{"compound": "In2NSb", "space_group": "P-4m2", "method": "vdW-DF-cx", "average volume per atom [Å³/atom]": 25}
{"compound": "CdPbS₂", "space_group": "No. 156", "method": "PBE+D3(BJ)", "average volume per atom [Å³/atom]": 30}
{"compound": "TaWSi2C4", "space_group": "P3m1", "system": "-2.4% biaxial strain in the (0001) plane", "method": "PBE", "average volume per atom [Å³/atom]": 12}
{"compound": "YIn₂AlO₆", "space_group": "No. 146", "method": "SCAN", "average volume per atom [Å³/atom]": 12}
{"compound": "tetragonal thallium indium diselenide", "space_group": "No. 140", "experimental value": "volume 27.77 Å³/atom (diffraction)", "method": "optB88-vdW", "average volume per atom [Å³/atom]": 29}
{"compound": "nickel monosilicide", "space_group": "No. 59", "system": "under uniaxial strain of +1.2% in the [010] direction", "experimental value": "unstrained NiSi (Pnma): volume 12.10 Å³/atom (diffraction)", "method": "MACE-MPA-0 (machine-learned potential)", "remark": "doubtful: it relaxed to a cell whose proportions differ from the given one's by over 8%", "average volume per atom [Å³/atom]": 12}
{"compound": "MgSiO3", "space_group": "R3c", "system": "-0.8% uniaxial strain along [1-100]", "experimental value": "unstrained MgSiO3 (Pbca): volume 10.41 Å³/atom (diffraction)", "method": "rigid-ion Morse (force field)", "average volume per atom [Å³/atom]": 9}
{"compound": "CuAu-ordered Ga2PAs", "space_group": "P-4m2", "system": "+0.5% biaxial strain in the (001) plane", "method": "r2SCAN+rVV10", "average volume per atom [Å³/atom]": 21}
{"compound": "ordered W₀.₅Mo₀.₅SSe", "space_group": "No. 156", "system": "biaxial ε_∥ = +0.75%, (0001) plane", "method": "PET-MAD-S 1.6+D3(BJ) (machine-learned potential)", "average volume per atom [Å³/atom]": 20}
{"compound": "Nb₃CrN₄", "space_group": "No. 44", "method": "r²SCAN", "average volume per atom [Å³/atom]": 10}
{"compound": "TaNbSe₅", "space_group": "No. 107", "system": "at 6 gigapascals", "method": "MACE-MPA-0 (machine-learned potential)", "average volume per atom [Å³/atom]": 26}
{"compound": "Sc₃PTe₇", "space_group": "No. 160", "system": "at 4 gigapascals", "method": "PET-MAD-S 1.6 (machine-learned potential)", "average volume per atom [Å³/atom]": 29}
{"compound": "CaCdCo4O8", "space_group": "F-43m", "system": "+2% biaxial strain in the (001) plane", "method": "SevenNet-0 (machine-learned potential)", "average volume per atom [Å³/atom]": 11}
{"compound": "ZrSiGeC", "space_group": "No. 160", "method": "PET-OMAD-S (machine-learned potential)", "average volume per atom [Å³/atom]": 18}
{"compound": "Al3P2As", "space_group": "P3m1", "system": "-3.6% uniaxial strain along [0001]", "method": "PBE", "average volume per atom [Å³/atom]": 21}
{"compound": "K₃TaNb₂O₉", "space_group": "No. 99", "method": "MACE-MPA-0 (machine-learned potential)", "average volume per atom [Å³/atom]": 13}